r2SCAN+rVV10 predicts that Li₃BiTe₃ [#148] has a calculated band gap of 2.17 eV.
r2SCAN+rVV10 predicts that KMo₃Se₉ [#1] has a magnetic moment of 0.00 μB/atom.
r2SCAN, of the electrons alone, at long wavelengths predicts that KBaScF₆ [#44] has a refractive index of 1.523 and a birefringence of 0.006.
r2SCAN+rVV10 gives La3MgBi5 [P63/mcm] a density of 9.06 g/cm³, an energy above competing phases of 44 meV/atom, a cohesive energy of 3.92 eV/atom and a states at Fermi level of 0.58 per eV per atom.
r2SCAN+rVV10 gives ThReSi₃ [#107] a magnetic moment of 0.00 μB/atom.
r2SCAN predicts that K₂CdSiS₄ [#82] has a volume of 26.3 Å³/atom.
r2SCAN predicts that half-Heusler YPdBi has a formation energy of -1.05 eV/atom.
r2SCAN, from the optical spectrum gives Y4PtZn3 [Im-3m] a plasma energy of the free electrons of 3.54 eV.
the Bethe-Salpeter equation (on r2SCAN's bands) gives ZnCrF8 [R-3] a binding energy of the lowest singlet exciton by the Bethe-Salpeter equation of 0.542 eV, a height of the first bright exciton above the lowest singlet of 0.000 meV, a total oscillator strength of the first bright exciton of 2.32 per nm³, a best-polarised oscillator strength of the first bright exciton of 3.5 per nm³ and a height of the lowest singlet exciton above the lowest triplet of 179.9 meV.
r2SCAN gives WAlB [#63] a resistivity at 300 K of 19.8 μΩ cm.
r2SCAN+rVV10 predicts that Pb2ThGe2O8 [R-3m] has a density of 8.38 g/cm³, an energy above competing phases of 115 meV/atom and a cohesive energy of 5.50 eV/atom.
rev-vdW-DF2 gives CaHBr [P4/nmm] a formation energy of -1.43 eV/atom.
PBEsol gives NaPd3Si2 [Imma] a shear modulus of 54 GPa and a Young's modulus of 141 GPa.
r2SCAN+D4, averaged at 300 K predicts that ZrCl₂ [#194] has a mean hole mass of 0.72 mₑ.
r2SCAN predicts that V7Pt [I4/mmm] has a density of 8.59 g/cm³, a cohesive energy of 5.07 eV/atom and a states at Fermi level of 0.65 per eV per atom.
r2SCAN+rVV10 gives PbBiOF₃ [#25] a formation energy of -2.19 eV/atom.
a calculation of effective masses (r2SCAN on HSE06+D3's structure, without spin-orbit coupling) gives NaCdP [#62] a hole mass in the lightest direction of 0.41 mₑ, a hole mass in the heaviest direction of 0.94 mₑ, a holes' distance to the next band at their edge of 0.02 eV, an electrons' least distance to the next band, among the states near their edge of 0.19 eV, a holes' least distance to the next band, among the states near their edge of 0.00 eV and a mean mass of the heavier carrier in r2SCAN of 0.65 mₑ.
r2SCAN+rVV10 gives Li₂HgBr₄ [#31] a formation energy of -1.19 eV/atom.
Measurements on CaIrSi3 (I4mm) find a superconducting temperature of 3.6 K (from the specific heat's onset, on a multiphase polycrystal). isotropic Eliashberg theory in PBEsol gives CaIrSi3 [I4mm] a superconducting temperature by isotropic Eliashberg theory of 2.1 K.
r2SCAN, quasi-harmonic to first order gives RbBa2LuSi2O8 [C2/c] a mean linear thermal expansion at 300 K by r2SCAN of 11.5 10⁻⁶/K, a mean linear thermal expansion from 300 to 1000 K by r2SCAN of 12.5 10⁻⁶/K, a mean Grüneisen parameter at 300 K by r2SCAN of 1.48 and a thermal pressure coefficient at 300 K by r2SCAN of 3.01 MPa/K.
r2SCAN predicts that CaMoB₄ [#191] has a resistivity at 300 K of a square wire 8 nm wide in r2SCAN of 21.7 μΩ cm.
HSE06 predicts that KC₂O₃F₃ [#8] has a calculated band gap of 7.88 eV.
r2SCAN gives LiMgIn₂ [#139] a formation energy of -0.25 eV/atom.
r2SCAN gives LaY [#123] a largest atomic moment of 0.49 μB, a magnetisation of 0.00 T, a size of the spin polarisation at Fermi level of 0.0 % and a lead of parallel spins over the best other order of -6 meV per magnetic atom.
r2SCAN, from the optical spectrum predicts that YAl [Cmcm] has a plasma energy of the free electrons of 3.89 eV.
r2SCAN+rVV10 gives CaYAlO₄ [#107] a density of 4.71 g/cm³, an energy above competing phases of 16 meV/atom and a cohesive energy of 6.67 eV/atom.
r2SCAN+rVV10 predicts that KBi [#19] has a formation energy of -0.47 eV/atom.
r2SCAN gives LaCo₂SiB [#107] a calculated band gap of 0.00 eV.
HSE06 with spin-orbit coupling predicts that AuAsTe [#29] has a band gap with spin-orbit coupling in HSE06 of 0.78 eV, a spin splitting at the valence edge in HSE06 of 53 meV, a spin splitting at the conduction edge in HSE06 of 86 meV, a valley splitting of the valence edge in HSE06 of 0.000 meV and an excess of the least direct gap over the band gap with spin-orbit coupling in HSE06 of 0.11 eV.
PBEsol gives MgCu2Si2 [I4/mmm] a formation energy of -0.12 eV/atom.
PBEsol gives RbPtTl₄Se₂ [#123] a formation energy of -0.34 eV/atom.
HSE06 predicts that BiSbF6 [R3] has a calculated band gap of 6.23 eV.